First-principles data

Cu2In2Sb (space group C2/m); DFT-HSE06; near-Fermi-level density of states (DOS, window half-width ≈ 0.2 eV): 0.290 states/eV per atom
WSTe (space group Cm), neutral Te antisite on the S site (site 4 of 4), 24-site supercell, all Δμ = 0 relative to the elemental phases; optB88-vdW; formation enthalpy: 1.24 eV
CsAcSSe (space group R3m), neutral H interstitial, 28-atom host supercell; DFT-r2SCAN; largest atomic shift in the host crystal: 0.142 Å
Zr$_{2}$In (space group Cmcm); MACE-MPA-0 (machine-learned potential); Voigt–Reuss–Hill shear modulus: 47.66 GPa; Young's modulus (Voigt–Reuss–Hill average): 123.0 GPa; elastic stiffness coefficient c$_{11}$: 155.2 GPa; elastic stiffness coefficient c$_{12}$: 77.12 GPa; elastic stiffness coefficient c$_{13}$: 52.25 GPa; elastic stiffness coefficient c$_{33}$: 206.3 GPa
LuVO$_{4}$, (001)-cut slab, ~8 Å thick, indexed on the ordered crystal's axes, outermost O replaced by Se; DFT-HSE06 (remark: doubtful); WF: 4.92 eV
In$_{4}$PAs$_{3}$ (space group Pm), neutral H interstitial, 32-site supercell, all Δμ = 0 relative to the elemental phases; DFT-HSE06 (remark: doubtful: it includes the strain energy of another functional's geometry); formation enthalpy: 1.77 eV
Pd4AgSn, (100) film, about 8 Å thick (on the ordered crystal's own axes), with Au for the outermost Pd; DFT-PBEsol (remark: doubtful); near-Fermi-level density of states (DOS, window half-width ≈ 0.2 eV): 0.345 states/eV per atom
SrCa$_{4}$Au$_{2}$, (001)-cut slab, ~8 Å thick, indexed on the ordered crystal's axes, outermost Ca replaced by Y; DFT-PBEsol; average nearest-neighbour interatomic distance: 2.945 Å; height difference Δz between the highest and lowest atoms: 6.918 Å; nearest-neighbor distance between a substituted site and the rest of the film: 2.736 Å
UOS (space group P4/nmm); TASK (remark: doubtful); near-Fermi-level density of states (DOS, window half-width ≈ 0.2 eV): 0.450 states/eV per atom; spin polarization near the Fermi level: 99.83 %
Zr$_{2}$Co$_{3}$Al (space group P6$_{3}$/mmc); DFT-PBEsol; lowest q = 0 optical phonon frequency ν$_{opt}$ (minus sign if imaginary): 60.42 cm⁻¹
BaPdIn (space group P-62m), (10-10) surface plane, thickness t = 6.7 Å; DFT-r2SCAN (remark: doubtful); near-Fermi-level density of states (DOS, window half-width ≈ 0.2 eV): 0.569 states/eV per atom
Mn$_{2}$Bi$_{3}$ (space group R-3c), (10-11) surface plane, thickness t = 8.5 Å; HSE12 (remark: doubtful: it includes the strain energy of another functional's geometry); specific surface energy: 0.35 J m-2
Ba2NiPtGe6 (space group Amm2); DFT (LDA); near-Fermi-level density of states (DOS, window half-width ≈ 0.4 eV): 0.357 states/eV per atom
LiSr3TaO6 (space group R-3c), neutral Ta vacancy, 44-atom cell, from the pure elements; DFT-PBEsol; formation enthalpy: 16.91 eV
Hf5IrNi2 (space group Fmmm), neutral Ni-on-Hf antisite (15-fold site), 32-atom cell; DFT-r2SCAN; mean outward NN displacement Δr around the defect: -0.040 Å; largest atomic shift in the host crystal: 0.333 Å
Sc$_{2}$SbTe (space group P4/mmm), (110) surface plane, thickness t = 14.5 Å; PET-OMAD-S (machine-learned potential); specific surface energy: 0.53 J m-2
Ga$_{4}$PBi$_{2}$Sb (space group P-42m); rMS-RPBEl; ΔE$_{f}$: -0.05 eV atom⁻¹
NbMnRuIr (space group F-43m), (110) surface plane, thickness t = 8.7 Å; DFT-PBEsol; calculated E$_{gap}$: 0.00 eV
HgZn$_{4}$S$_{2}$Te$_{3}$ (space group Cm), (010) surface plane, thickness t = 4.1 Å; DFT-r2SCAN; electron affinity (EA): 3.25 eV
Ba3Ti2PbO9 (space group Amm2); DFT-HSE06; calculated width of the largest electronic gap close to E$_{F}$: 1.721 eV; calculated HOMO-LUMO gap: 1.721 eV
Cs4BeP2 (space group R-3m), (11-20) surface, 14.9 Å film; DFT-HSE06; electron affinity (EA): 1.43 eV
Sc$_{4}$RuIr$_{3}$ (space group I4/mmm), neutral Ru antisite on the Ir site (site 2 of 2), 32-atom host supercell; DFT-r2SCAN; mean outward NN displacement Δr around the defect: -0.018 Å; largest atomic shift in the host crystal: 0.018 Å
Ti$_{6}$SnSb$_{2}$ (space group P-62m); DFT-HSE06 (remark: doubtful: it includes the strain energy of another functional's geometry); ΔE$_{f}$: -0.44 eV atom⁻¹
In$_{2}$Cu$_{2}$Hf$_{2}$SeS$_{5}$ (space group Pm); PET-OMat-S (machine-learned potential); ΔE$_{f}$: -0.92 eV atom⁻¹
Hf$_{4}$ZnAlN$_{2}$ (space group P-6m2); DFT-r2SCAN; cell parameter a: 3.203 Å; c-axis lattice parameter: 14.01 Å
Y2PtPd5 (space group Pbam); HISS; near-Fermi-level density of states (DOS, window half-width ≈ 0.4 eV): 0.243 states/eV per atom
Mg$_{2}$Pd$_{4}$AuBi (space group R-3m), neutral Au vacancy, 32-site supercell, all Δμ = 0 relative to the elemental phases; DFT-HSE06 (remark: doubtful: it includes the strain energy of another functional's geometry); formation enthalpy: 1.67 eV
ZrTiGe$_{2}$O$_{8}$ (space group Cmm2); DFT-r2SCAN; average volume per atom: 10.5 Å³ per atom
Ag$_{2}$GeS$_{2}$Se (space group Cmc2$_{1}$); r2SCAN+D3(BJ); m$_{e}$*: 0.14 m_0
MgSO$_{4}$ (space group I-4); DFT-HSE06; average volume per atom: 17.7 Å³ per atom [measured: MgSO4 (Pnma): volume 11.39 Å³/atom (300 K, diffraction)]
RbTlIn$_{2}$I$_{2}$Cl$_{2}$ (space group P2/m); DFT (LDA); calculated E$_{gap}$: 1.63 eV
chalcopyrite CuAlSe2 (space group I-42d), Sn substituting for Cu, 1 in 10; DFT-r2SCAN (remark: doubtful); ΔE$_{sub}$: 2.96 eV